Calculated properties

1T-SnSe<sub>2</sub> (space group P-3m1), Ga<sub>Sn</sub> defect, substitution level 1/9 by PBEsol0 -> max. atomic spin moment m<sub>s</sub> 0.057 Bohr magnetons
gamma-Ni<sub>2</sub>SiO<sub>4</sub> by MS2 -> max. atomic spin moment m<sub>s</sub> 1.679 Bohr magnetons; vs experiment: Ni2SiO4 (Pnma): ordered moment 2.03 μB (for Ni, 2 K, neutron powder diffraction)
rock salt KCl (space group Fm-3m), Te<sub>Cl</sub> defect, substitution level 1/16 by DFT-PBEsol (remark: doubtful) -> max. atomic spin moment m<sub>s</sub> 0.347 Bohr magnetons
monoclinic ZnSiO<sub>3</sub> (space group Cm), V<sub>Si</sub><sup>0</sup> defect (4-fold site), 30-atom host supercell by DFT-PBEsol -> max. atomic spin moment m<sub>s</sub> 0.588 Bohr magnetons
hexagonal WMoS<sub>2</sub>Se<sub>2</sub> (space group P-6m2), V<sub>W</sub><sup>0</sup> defect, 24-atom host supercell by TPSS -> max. atomic spin moment m<sub>s</sub> 0.000 Bohr magnetons
rhombohedral NiO<sub>8</sub>Cl<sub>2</sub> (space group R-3), nanosheet, 2 ML by rev-vdW-DF2 -> max. atomic spin moment m<sub>s</sub> 1.584 Bohr magnetons
rhombohedral MgNiO<sub>2</sub> (space group R-3m) by AM05 -> max. atomic spin moment m<sub>s</sub> 1.516 Bohr magnetons
monoclinic In<sub>6</sub>Al<sub>12</sub>CN<sub>17</sub> (space group Cm) by DFT-PBE -> max. atomic spin moment m<sub>s</sub> 0.265 Bohr magnetons
cubic VNiSi (space group F-43m), (110) face, 5.8 Å slab by DFT-PBE -> max. atomic spin moment m<sub>s</sub> 0.594 Bohr magnetons
BP, Ge<sub>B</sub> defect in a sheet, substitution level 1/16 by DFT-PBE -> max. atomic spin moment m<sub>s</sub> 0.059 Bohr magnetons
MnP<sub>2</sub>GeSe<sub>6</sub>, nanosheet by DFT-PBEsol -> max. atomic spin moment m<sub>s</sub> 4.048 Bohr magnetons
rhombohedral B<sub>6</sub>N<sub>5</sub>P (space group R3), B<sub>P</sub><sup>0</sup> defect, 48-atom host supercell by DFT (r2SCAN) (remark: doubtful) -> max. atomic spin moment m<sub>s</sub> 0.512 Bohr magnetons
HfO2 (space group P42/nmc), neutral Hf vacancy, 24-atom cell by DFT-PBEsol -> max. atomic spin moment m<sub>s</sub> 0.547 Bohr magnetons
CsCrS2 (space group R-3m) by DFT (r2SCAN) -> max. atomic spin moment m<sub>s</sub> 2.884 Bohr magnetons
monoclinic NaMnF<sub>4</sub> (space group P2<sub>1</sub>/c), (001) face, 5.6 Å slab by PBEsol+U -> max. atomic spin moment m<sub>s</sub> 3.779 Bohr magnetons
O3-KCrS<sub>2</sub> by PW91 -> max. atomic spin moment m<sub>s</sub> 2.777 Bohr magnetons; vs experiment: ordered moment 3.04 μB (for Cr, powder neutron diffraction)
Na4MnNiCl8 (space group P2/m) by hybrid DFT (HSE06) -> max. atomic spin moment m<sub>s</sub> 4.494 Bohr magnetons
2H-BaMnO3 (space group P63/mmc), (11-20) surface, 5.8 Å film by DFT-PBEsol (remark: not the ground state) -> max. atomic spin moment m<sub>s</sub> 2.646 Bohr magnetons
ilmenite-type MnNiO3 (space group R-3) by DFT-PBE -> max. atomic spin moment m<sub>s</sub> 2.251 Bohr magnetons; vs experiment: ordered moment 2.2 μB (for Mn, neutron diffraction)
CrPtSe<sub>4</sub>, nanosheet by hybrid DFT (HSE06) -> max. atomic spin moment m<sub>s</sub> 2.929 Bohr magnetons
tetragonal GdPd<sub>2</sub>P<sub>2</sub> (space group I4/mmm), (100) face, 6.2 Å slab by DFT (r2SCAN) -> max. atomic spin moment m<sub>s</sub> 7.187 Bohr magnetons
rhombohedral KGdO<sub>2</sub> (space group R-3m) by DFT (r2SCAN) -> max. atomic spin moment m<sub>s</sub> 6.749 Bohr magnetons
tetragonal Mg<sub>3</sub>MnTe<sub>4</sub> (space group P-4m2) by DFT (LDA) -> max. atomic spin moment m<sub>s</sub> 4.422 Bohr magnetons
orthorhombic Li<sub>2</sub>VAlO<sub>4</sub> (space group Pmmn), (100) face, 10.1 Å slab by r²SCAN+D3(BJ) -> max. atomic spin moment m<sub>s</sub> 1.454 Bohr magnetons
tetragonal Na<sub>3</sub>VO<sub>4</sub> (space group I-42m), Mo<sub>V</sub> defect, doped at 1 in 4, biaxially strained by +2.4% in the (001) plane by DFT-PBEsol (remark: doubtful) -> max. atomic spin moment m<sub>s</sub> 0.301 Bohr magnetons
TiBrCl (space group P4/nmm), (100) surface, 4.6 Å film by DFT-PBE -> max. atomic spin moment m<sub>s</sub> 1.464 Bohr magnetons
cubic Zn<sub>4</sub>SeS<sub>3</sub> (space group P-43m), Fe<sub>Zn</sub> defect, substitution level 1/16 by DFT-PBEsol -> max. atomic spin moment m<sub>s</sub> 3.186 Bohr magnetons
monoclinic NiAlF<sub>5</sub> (space group C2/m) by LDA+U -> max. atomic spin moment m<sub>s</sub> 1.866 Bohr magnetons
monoclinic LiH<sub>2</sub>N (space group C2), V<sub>H</sub><sup>0</sup> defect (site 2 of 2), 32-atom host supercell by DFT-PBEsol (remark: doubtful: two programs disagree under PBEsol) -> max. atomic spin moment m<sub>s</sub> 0.544 Bohr magnetons
cubic CuRh<sub>2</sub>O<sub>4</sub> by DFT-PBE -> max. atomic spin moment m<sub>s</sub> 0.235 Bohr magnetons; vs experiment: CuRh2O4 (I41/amd): ordered moment 0.56 μB (for Cu, reduced by quantum fluctuations, at 4 K, by neutron diffraction, on a powder)
orthorhombic Be<sub>3</sub>CuO<sub>4</sub> (space group Amm2) by hybrid DFT (HSE06) -> max. atomic spin moment m<sub>s</sub> 0.736 Bohr magnetons
trigonal MoSTe (space group P-3m1), V<sub>S</sub><sup>0</sup> defect, -0.8% biaxial strain in the (0001) plane of the ordered structure, 24-atom supercell by DFT (LDA) -> max. atomic spin moment m<sub>s</sub> 0.000 Bohr magnetons